CuPt-ordered Ga2PAs (R3m), (11-20) surface, 4.0 Å film; HSE06@PBE; computed band gap: 2.44 eV; vs experiment: bulk GaP0.5As0.5 (alloy, F-43m): band gap 2.05 eV
body-centered cubic Au(110) surface, t_film = 9.2 Å; PBE+D3(BJ) (remark: doubtful: it includes the strain energy of another functional's geometry); surface energy: 1.36 J/m²; vs experiment: Au (fcc, Fm-3m): mean surface energy 1.4 J/m²
tetragonal FeNi2 (I4/mmm, no. 139); PBE; formation energy: -0.05 eV per atom
zinc-blende GaN; GLLB-SC; computed band gap: 3.22 eV; vs experiment: band gap 3.23 eV (cubic, 300 K)
O3-NaTiO2 (R-3m), Co substituting for Ti, 1 in 7; LDA (remark: doubtful); spin polarisation near the Fermi level: 26.11 %; net spin moment of the cell: 5.243 μB; largest spin moment on one atom: 2.030 μB
cubic Zn4SeS3 (P-43m, no. 215); RPBE; volume: 21.7 Å³ per atom
alpha-ZrSi(100) surface, t_film = 3.5 Å; optB88-vdW; surface energy: 2.38 J/m²
trigonal ScInGa2O6(10-10) surface (P-3m1, no. 164), t_film = 5.7 Å; PBEsol; ionization energy: 6.72 eV
hexagonal ScAgGe(10-10) surface (P-62m, no. 189), t_film = 15.7 Å; rev-vdW-DF2 (remark: doubtful: it includes the strain energy of another functional's geometry); surface energy: 1.55 J/m²
monoclinic Al3PAs2(010) surface (Cc, no. 9), t_film = 17.9 Å; revPBE; ionization energy: 5.35 eV
Cs3Rb3Cl3IBr2 (Cmm2); PBEsol; density: 4.139 g/cm³; mean distance to the nearest neighbour: 3.473 Å; lattice constant a: 5.816 Å; lattice constant b: 17.47 Å; lattice constant c: 8.279 Å; mean distance from Br to its 14 nearest neighbours: 3.836 Å
hexagonal Ca3Ag3SbPAs (P-6, no. 174); WC; volume: 21.5 Å³ per atom
trigonal InGaSSe (P3m1, no. 156), free-standing 2D crystal, 2 ML; HSE06@PBE; computed smallest direct gap: 2.095 eV
diamond-cubic Ge (Fd-3m), As substituting for Ge, 12.5% As; r²SCAN; density of states within about 0.4 eV of the Fermi level: 0.300 states/eV per atom
trigonal WSSe (P-3m1, no. 164), free-standing 2D crystal, 4 ML; PBE+D3(BJ); ionization energy: 4.44 eV
TaSe2, free-standing 2D crystal; PBE; density of states within about 0.4 eV of the Fermi level: 0.507 states/eV per atom
orthorhombic YSc2N3 (Cmcm, no. 63), O atom occupying a N lattice site (O_N) (next to 5 Sc and 1 Y), 1 in every 12 substituted; r²SCAN; computed widest gap near the Fermi level: 0.432 eV; computed gap between filled and empty levels: 0.000 eV
monoclinic MoReSe4 (Cm, no. 8); LDA; density of states within about 0.2 eV of the Fermi level: 0.410 states/eV per atom
ZnSnO3 (R32); PBE; formation energy: -1.50 eV per atom
calcite-type AlBO3 (R-3c), Zn substituting for B, 1 in 8; PBEsol; net spin moment of the cell: 1 μB; largest spin moment on one atom: 0.171 μB
trigonal In3As2Sb (P3m1, no. 156), neutral Sb vacancy (V_Sb), pure-element reservoirs, 24-atom supercell; PBE (remark: doubtful: it includes the strain energy of another functional's geometry); formation energy: 1.37 eV
rhombohedral Cd2Zn3S4Se(11-20) surface (R3m, no. 160), t_film = 6.0 Å; LDA (remark: doubtful: it includes the strain energy of another functional's geometry); surface energy: 0.59 J/m²
Ta2NbN3 (P-6); PBE; density of states within about 0.4 eV of the Fermi level: 0.119 states/eV per atom
trigonal ZrSeTe (P3m1, no. 156), free-standing 2D crystal, 2 ML; PBE+D3(BJ); mean distance to the nearest neighbour: 2.753 Å; height between the outermost atoms: 9.786 Å; mean spacing of the layers: 6.364 Å
orthorhombic Cu2ClBr (Pmc21, no. 26); PBEsol; formation energy: -0.37 eV per atom
chalcopyrite CdGeAs2 (I-42d); LDA (VWN); computed band gap: 0.00 eV; vs experiment: band gap 0.57 eV
monoclinic MgSiO3(001) surface (C2/m, no. 12), t_film = 11.1 Å; MACE-MPA-0 (machine-learned potential); surface energy: 1.38 J/m²
rhombohedral Li2RhPtGa4(10-10) surface (R-3m, no. 166), t_film = 5.0 Å; PBE; mean distance to the nearest neighbour: 2.567 Å; distance between the film's outermost nuclei: 4.528 Å; shortest distance between two atoms: 2.460 Å
monoclinic ZrSnS4 (P2/m, no. 10), free-standing 2D crystal, 2 ML; HSE06; computed band gap: 1.03 eV
Pb2SnSSe2 (P3m1); PET-MAD-S 1.6 (machine-learned potential) (remark: doubtful: the cell is unstable against strain in DFT); shear modulus (Hill average): 23.68 GPa; Young's modulus (Hill average): 61.36 GPa; elastic constant C11: 80.18 GPa; elastic constant C12: 30.37 GPa; elastic constant C13: 39.82 GPa; elastic constant C33: 69.62 GPa
Sb4S3Te3, I atom occupying a Te lattice site (I_Te) (site 1 of 3) in a sheet, 1 in every 6 substituted; r2SCAN+D4 (remark: doubtful); net spin moment of the cell: 0.333 μB; largest spin moment on one atom: 0.026 μB
orthorhombic CsKSe3 (Cmc21, no. 36); PBE (remark: doubtful); static dielectric constant: 9.6